How well do first-principles methods describe FeH10C8O12 (P-1)?

Volume: expt.: 9.52 Å³/atom (298 K, diffraction) | calculated: r²SCAN+U+rVV10 9.01 Å³/atom